Simulation summary

GFN1-xTB (tight binding) predicts that ordered Sn0.25Ge0.75 (#160) (-1% uniaxial strain along [11-20]) has an atomic volume of 26 A^3/atom.
GFN1-xTB (tight binding) predicts that SnSi5C6 (#5) (remark: doubtful) has an electron effective mass m* of 0.43 m₀.
PET-OMAD-S+D3(BJ) (machine-learned potential) predicts that ordered MoS1.75Se0.25 (#8) (+1.6% biaxial strain in the (100) plane) has an atomic volume of 17 A^3/atom.
GFN1-xTB (tight binding) predicts that zinc-blende AlAs (F-43m) (+3% uniaxial strain along [001]) has an atomic volume of 22 A^3/atom. As measured, unstrained AlAs (F-43m) has a volume of 22.67 Å³/atom (diffraction).
vdW-DF-cx predicts that Nb4BPTe2 (#164) has a N(E) within ~0.2 eV of EF of 0.573 states/eV per atom.
PBE+D3(BJ) gives AlB7N8 (#42) (remark: doubtful) a reciprocal of the direction-averaged inverse hole effective mass of 1.298 m₀.
revPBE predicts that YNbO4 (P-4m2) (at 6 GPa) has an atomic volume of 12 A^3/atom. In the lab, YNbO4 (C2/c) at ambient pressure shows a volume of 12.36 Å³/atom (diffraction).
PBE gives Ag2Cu3NiSn2 (Amm2) (+2% biaxial strain in the (001) plane) a N(E) within ~0.2 eV of EF of 0.412 states/eV per atom.